- BP [P-6m2]: DFT (PBEsol) volume 10 Å³ per atom [experiment: BP (F-43m): volume = 11.77 Å³/atom (diffraction)]
- SrZrO3 [Imma, orthorhombic], -0.8% biaxial strain in the (001) plane: DFT (PBE) energy relative to the unstrained cell 1.667 meV/atom, mean in-plane stress, positive in tension -2.229 GPa
- Zn4SSeTe2 [Cm, monoclinic]: DFT (PBEsol) volume 24 Å³ per atom
- HfZr3O8 [Cmmm, orthorhombic]: r2SCAN meta-GGA volume 11 Å³ per atom